First-principles data

According to GGA-PBE, Pb2SSe (R-3m) (+3% biaxial strain in the (0001) plane) has a computed minimum direct band gap of 0.508 eV. Experimentally, unstrained PbS0.5Se0.5 (alloy, Fm-3m) has a band gap of 0.33 eV (300 K).

At the EAM (force field) level, Al (Cmcm) (remark: doubtful: it relaxed to a cell whose proportions differ from the given one's by over 8%) shows a volume per atom of 18.1 Å^3/atom. Experiment gives Al (Fm-3m) a volume of 16.60 Å³/atom (diffraction).

At the r²SCAN+rVV10 level, K₅AgS₃ (P6̄2m, no. 189) (at the lattice parameters of K₅AgSe₃) shows a conduction-band effective mass of 0.33 m₀.

At the rev-vdW-DF2 level, Fe₅B₂P (I4/mcm, no. 140) (biaxial ε∥ = +4.5%, (001) plane) shows a net spin moment of 1.02 μ_B/atom. Experimentally, unstrained Fe5B2P (tetragonal Cr5B3 type, I4/mcm) has a saturation moment per atom of 1 μB (ceramic, 5 K, SQUID magnetometry).

At the GGA-PBE level, Zr3TiN4 (Pmmm) (-0.8% biaxial strain in the (010) plane) shows a longest Zr–X distance (X = first-shell neighbor) of 2.292 angstrom and a strain along the (010) plane normal of 0.370 %.

According to PET-OMat-S (machine-learned potential), Co2CuAl2 (R-3m) has a compression modulus of 131 GPa.

At the GGA-PBE level, Sr2HfSnO6 (P4/mmm) shows an enthalpy of formation of -2.74 eV/atom.

At the GLLB-SC level, Na₃BiO₄ (Cmmm, no. 65) (-2.4% biaxial strain parallel to (001), zero out-of-plane strain) shows a computed minimum direct band gap of 3.050 eV. When unstrained Na3BiO4 (monoclinic, P2/c) is measured, the band gap is 2.61 eV (powder).

At the PBE+D3(BJ) level, NbAs2 (I4/mmm) shows a computed electronic band gap of 0.00 eV. As measured, NbAs2 (C2/m) has a band gap of 0 eV (a metal, no gap).

According to LDA, β-TiBr₃ (biaxial ε∥ = +1.2%, (0001) plane) (remark: doubtful) has a density of states within about 0.2 eV of the Fermi energy of 0.579 states/eV per atom and a spin polarization near the Fermi level of 35.07 %.

At the EAM (force field) level, B2 AgMg (Pm-3m) shows a volume per atom of 19.7 Å^3/atom. Measurements on it find a volume of 17.64 Å³/atom (diffraction).

According to PBE+D3(BJ), SnSSe (P3m1, no. 156) has a G_VRH of 20.07 GPa, a Young's modulus E in the Hill approximation of 50.35 GPa, a stiffness matrix element C11 of 112.2 GPa, a stiffness matrix element C12 of 30.33 GPa and a stiffness matrix element C13 of 13.91 GPa.

According to PET-OMat-S (machine-learned potential), GaAlBi2 (P3m1) (-1.5% uniaxial strain along [0001]) has a volume per atom of 33.5 Å^3/atom.

According to PW91, Ga₃SbAs₂ (I4̄m2, no. 119) has a computed electronic band gap of 0.00 eV.

According to GGA-PBEsol, CrVO₃ (R3c, no. 161) has a density of states within about 0.2 eV of the Fermi energy of 0.446 states/eV per atom, a spin polarization near the Fermi level of -99.99 % and a highest spin moment of any atom of 1.941 μ_B.

At the r²SCAN level, half-Heusler TaFeSb (F-43m) shows a compression modulus of 188 GPa.

At the GGA-PBE level, PdNi (R3̄m, no. 166) (relaxed from the CuPt structure type) shows a density of states within about 0.2 eV of the Fermi energy of 1.633 states/eV per atom, an average vF of 2.843 10⁵ m/s, a spin polarization near the Fermi level of -76.88 %, a highest spin moment of any atom of 0.803 μ_B and a relative energy vs. the R3̄m polymorph of 6.50 meV per atom.

According to GGA-PBEsol, CdBe₂N₂ (P3̄m1, no. 164) has a volume per atom of 8.9 Å^3/atom.

At the GGA-PBEsol level, MnFeNi₂ (Pmmm, no. 47) (biaxial ε∥ = -3.6%, (001) plane) shows a volume per atom of 10.3 Å^3/atom.

According to RPBE, Co₂NiAl (I4/mmm, no. 139) ([100], [001] shear strain component = +2.25%) has a net spin moment of 0.73 μ_B/atom.

At the LDA level, Hf₃ZrC₃O (Pmmm, no. 47) (remark: doubtful: it includes the strain energy of another functional's geometry) shows an enthalpy of formation of -1.61 eV/atom.

At the GGA-PBEsol level, a two-dimensional crystal of Mg₂SnBr₆ shows an EA of 3.38 eV.

According to GGA-PBE, In₅NP₃As (Cc, no. 9) (ordered, space group Cc, 47% unlike pairs) has an enthalpy of formation of -0.10 eV/atom.

According to GGA-PBEsol, a two-dimensional crystal of SnPtS₂Se₂ (in-plane uniaxial ε = +2%, ⊥ shortest lattice translation, other dimensions kept constant) has a harmonic mean of the directional hole effective masses of 0.398 m₀, a strain energy per atom of 3.413 meV per atom and an in-plane uniaxial stress (+ tensile, − compressive) of 1.494 N/m.

At the HSEsol level, SrSnO3 (Pm-3m) (on the lattice of SrRuO3) shows a computed electronic band gap of 4.80 eV. Experimentally, unstrained SrSnO3 (Pnma) has a band gap of 4.1 eV.

According to SCAN, HfZrW2P4 (Pmm2) (-1.5% biaxial strain in the (010) plane) (remark: doubtful) has a density of states within about 0.2 eV of the Fermi energy of 0.114 states/eV per atom.

According to PET-OMat-S (machine-learned potential), SiWO5 (Pmma) (remark: without LO-TO splitting) has a highest optical phonon frequency at Γ of 813 cm-1.

According to GGA-PBEsol, Pb4SnTe5 (I4/mmm) has a stiffness matrix element C13 of 3.65 GPa, a stiffness matrix element C33 of 129.0 GPa, a stiffness matrix element C44 of 15.12 GPa, a Poisson's ratio (Voigt–Reuss–Hill average) of 0.244, a longitudinal wave velocity of the polycrystalline aggregate of 3.214 km/s and a polycrystalline transverse sound velocity of 1.871 km/s.

According to GGA-PBEsol, TiO2 (Pnma) (+4.5% biaxial strain in the (010) plane, other dimensions held) (remark: doubtful: the cells may differ in a second way, such as a distortion that only some of them made, so their differences needn't come from the stated change) has a minimum first-shell coordination distance d_min of O of 1.856 angstrom and a longest O–X distance (X = first-shell neighbor) of 2.078 angstrom.

According to PET-MAD-S 1.6 (machine-learned potential), Be (P6₃/mmc, no. 194) (biaxial ε∥ = +0.8%, (0001) plane) has a lowest q = 0 optical phonon frequency ν_opt (minus sign if imaginary) of 462.0 cm-1.

At the PBE+D3(BJ) level, AgH₄GaO₄ (P2/m, no. 10) shows a minimum first-shell coordination distance d_min of O of 0.972 angstrom and a longest O–X distance (X = first-shell neighbor) of 0.978 angstrom.

According to r²SCAN, Sn4GeS2Se8 (P3m1) has a harmonic mean of the directional hole effective masses of 1.030 m₀.